Simulation summary

GaCo$_2$Nb (P4/mmm, tetragonal); PBE; DOS near E$_F$ (about ±0.2 eV) 0.763 states/eV per atom; ⟨v$_F$⟩ 3.676 10⁵ m/s
AlB2-type hafnium diboride, at 5 gigapascals; r2SCAN; DOS near E$_F$ (about ±0.2 eV) 0.096 states/eV per atom
hcp lutetium; PBE; DOS near E$_F$ (about ±0.2 eV) 1.710 states/eV per atom; ⟨v$_F$⟩ 3.045 10⁵ m/s
NbRu2Al (Fm-3m), at 6 GPa; r2SCAN; DOS near E$_F$ (about ±0.2 eV) 0.049 states/eV per atom
nickeline (nickel arsenide), at 2 gigapascals; r2SCAN; DOS near E$_F$ (about ±0.2 eV) 0.466 states/eV per atom; ⟨v$_F$⟩ 6.600 10⁵ m/s
AuTa$_3$ (Pm$\bar{3}$n, cubic), using the Zr$_3$Au cell parameters; PBE; DOS near E$_F$ (about ±0.2 eV) 1.571 states/eV per atom
platinum dialuminide (P$\bar{3}$m1, trigonal); r2SCAN; DOS near E$_F$ (about ±0.2 eV) 0.322 states/eV per atom; ⟨v$_F$⟩ 7.566 10⁵ m/s; isotropically averaged Drude plasma energy 6.620 eV; intraband plasma energy for polarisation parallel to the basal plane 6.306 eV; intraband plasma energy for polarisation parallel to the c axis 7.206 eV; product of resistivity and electron mean free path, averaged over directions 10.73 10⁻¹⁶ Ω m²
NiZr$_2$ (I4/mcm, tetragonal); r2SCAN; DOS near E$_F$ (about ±0.2 eV) 0.938 states/eV per atom
vanadium diantimonide (I4/mcm, tetragonal), using the TiSb$_2$ cell parameters; LDA; DOS near E$_F$ (about ±0.2 eV) 0.956 states/eV per atom; largest local spin magnetic moment μ$_{spin}$ 0.000 μ_B
rutile-type iridium oxide, at 1.5 gigapascals; r2SCAN; DOS near E$_F$ (about ±0.2 eV) 0.474 states/eV per atom; isotropically averaged Drude plasma energy 3.925 eV; intraband plasma energy for polarisation parallel to the basal plane 4.248 eV; intraband plasma energy for polarisation parallel to the c axis 3.180 eV; product of resistivity and electron mean free path, averaged over directions 11.99 10⁻¹⁶ Ω m²; basal-plane resistivity scaling figure of merit (ρ$_{0λ}$) 10.66 10⁻¹⁶ Ω m²
Al$_2$N (I4$_1$/amd, tetragonal); PBEsol; DOS near E$_F$ (about ±0.2 eV) 0.384 states/eV per atom; isotropically averaged Drude plasma energy 5.742 eV; intraband plasma energy for polarisation parallel to the basal plane 6.437 eV; intraband plasma energy for polarisation parallel to the c axis 4.003 eV; product of resistivity and electron mean free path, averaged over directions 9.715 10⁻¹⁶ Ω m²; basal-plane resistivity scaling figure of merit (ρ$_{0λ}$) 7.663 10⁻¹⁶ Ω m²
TiTaC (P3m1), on the lattice of TiWC; PBE; DOS near E$_F$ (about ±0.2 eV) 0.868 states/eV per atom; ⟨v$_F$⟩ 2.933 10⁵ m/s
CrB-type CaSi (Cmcm), at 8 GPa; PBE; DOS near E$_F$ (about ±0.2 eV) 0.443 states/eV per atom
fluorite-type LaH2 (Fm-3m); PBE; DOS near E$_F$ (about ±0.2 eV) 0.295 states/eV per atom; ⟨v$_F$⟩ 5.448 10⁵ m/s; VRH shear modulus G 33.88 GPa; polycrystalline Young's modulus (Hill) 87.20 GPa; C$_{11}$ 94.60 GPa; C$_{12}$ 54.96 GPa
L12 PdCu3 (Pm-3m); PBE; DOS near E$_F$ (about ±0.2 eV) 0.374 states/eV per atom
SnPdMgAg (F$\bar{4}$3m, cubic); LDA; DOS near E$_F$ (about ±0.2 eV) 0.252 states/eV per atom; ⟨v$_F$⟩ 10.98 10⁵ m/s; VRH shear modulus G 27.07 GPa; polycrystalline Young's modulus (Hill) 75.20 GPa; C$_{11}$ 123.3 GPa; C$_{12}$ 107.9 GPa
ordered Hf$_{0.5}$Ti$_{0.5}$B (P4/mmm, tetragonal), using the HfTiC$_2$ cell parameters; PBE; DOS near E$_F$ (about ±0.2 eV) 0.501 states/eV per atom; ⟨v$_F$⟩ 6.697 10⁵ m/s
face-centered cubic aluminum; PBEsol; DOS near E$_F$ (about ±0.2 eV) 0.403 states/eV per atom; ⟨v$_F$⟩ 14.14 10⁵ m/s; isotropically averaged Drude plasma energy 12.42 eV; product of resistivity and electron mean free path, averaged over directions 5.020 10⁻¹⁶ Ω m²; vs experiment: plasma energy 14.9 eV, product of resistivity and mean free path 7.6 10⁻¹⁶ Ω m² (single crystal, by Fuchs' model, residual resistivity against thickness)
L12 AgPt3 (Pm-3m); PBE; DOS near E$_F$ (about ±0.2 eV) 0.869 states/eV per atom; ⟨v$_F$⟩ 4.056 10⁵ m/s
CuRuMo$_2$ (P4mm, tetragonal), using the Ti$_2$RuCu cell parameters; r2SCAN+D3(BJ); DOS near E$_F$ (about ±0.2 eV) 0.961 states/eV per atom; ⟨v$_F$⟩ 2.660 10⁵ m/s
CsCl-type RuZr, under biaxial strain of +1.5% in the (001) plane; WC; DOS near E$_F$ (about ±0.2 eV) 0.314 states/eV per atom; strain energy 8.772 meV atom⁻¹; average in-plane stress (tensile positive) 5.518 GPa
B1 hafnium nitride; PBE; DOS near E$_F$ (about ±0.2 eV) 0.302 states/eV per atom; ⟨v$_F$⟩ 10.97 10⁵ m/s
MoTi$_2$CN$_2$ (P3m1, trigonal), using the Ti$_2$HfCN$_2$ cell parameters; PBEsol; DOS near E$_F$ (about ±0.2 eV) 0.517 states/eV per atom; isotropically averaged Drude plasma energy 5.468 eV; intraband plasma energy for polarisation parallel to the basal plane 5.702 eV; intraband plasma energy for polarisation parallel to the c axis 4.966 eV; product of resistivity and electron mean free path, averaged over directions 8.323 10⁻¹⁶ Ω m²; basal-plane resistivity scaling figure of merit (ρ$_{0λ}$) 7.756 10⁻¹⁶ Ω m²
W2GeSi3 (P4mm); PBEsol; DOS near E$_F$ (about ±0.2 eV) 0.119 states/eV per atom; VRH shear modulus G 184.9 GPa; polycrystalline Young's modulus (Hill) 433.7 GPa; C$_{11}$ 417.2 GPa; C$_{12}$ 126.5 GPa; C$_{13}$ 100.2 GPa
B11 ZrAg (P4/nmm), +1.2% uniaxial strain along [110]; r2SCAN; DOS near E$_F$ (about ±0.2 eV) 0.544 states/eV per atom; ⟨v$_F$⟩ 4.788 10⁵ m/s; isotropically averaged Drude plasma energy 4.431 eV; product of resistivity and electron mean free path, averaged over directions 13.52 10⁻¹⁶ Ω m²; strain energy 1.259 meV atom⁻¹; σ$_{uniaxial}$ (tensile > 0) 1.618 GPa
Ti$_4$CN$_2$ (I4/mmm, tetragonal); WC; DOS near E$_F$ (about ±0.2 eV) 0.595 states/eV per atom
rock salt scandium nitride, at 2 gigapascals; PBEsol; DOS near E$_F$ (about ±0.2 eV) 0.030 states/eV per atom
PtTi$_3$ (Pm$\bar{3}$n, cubic); PBEsol; DOS near E$_F$ (about ±0.2 eV) 1.175 states/eV per atom; VRH shear modulus G 63.03 GPa; polycrystalline Young's modulus (Hill) 168.6 GPa; C$_{11}$ 277.1 GPa; C$_{12}$ 120.3 GPa; C$_{44}$ 54.46 GPa
Au (Fm-3m), +2% biaxial strain in the (001) plane; PBEsol; DOS near E$_F$ (about ±0.2 eV) 0.285 states/eV per atom; ⟨v$_F$⟩ 13.43 10⁵ m/s; isotropically averaged Drude plasma energy 8.914 eV; intraband plasma energy for polarisation parallel to the basal plane 8.921 eV; intraband plasma energy for polarisation parallel to the c axis 8.899 eV; product of resistivity and electron mean free path, averaged over directions 8.379 10⁻¹⁶ Ω m²; vs experiment: unstrained Au (Fm-3m): plasma energy 9.02 eV (Drude fit to measurements, epsilon infinity taken as 1), plasma energy 9.03 eV (Drude fit by eye to infrared optical constants), plasma energy 9 eV
Ta$_2$ZrC$_3$ (P$\bar{3}$m1, trigonal); PBE; DOS near E$_F$ (about ±0.2 eV) 0.284 states/eV per atom
SbAlN2 (R-3m); BLYP; DOS near E$_F$ (about ±0.2 eV) 0.125 states/eV per atom
γ-MoC (P-6m2); PBE; DOS near E$_F$ (about ±0.2 eV) 0.213 states/eV per atom; ⟨v$_F$⟩ 5.606 10⁵ m/s; isotropically averaged Drude plasma energy 4.172 eV; intraband plasma energy for polarisation parallel to the basal plane 4.341 eV; intraband plasma energy for polarisation parallel to the c axis 3.810 eV; product of resistivity and electron mean free path, averaged over directions 16.54 10⁻¹⁶ Ω m²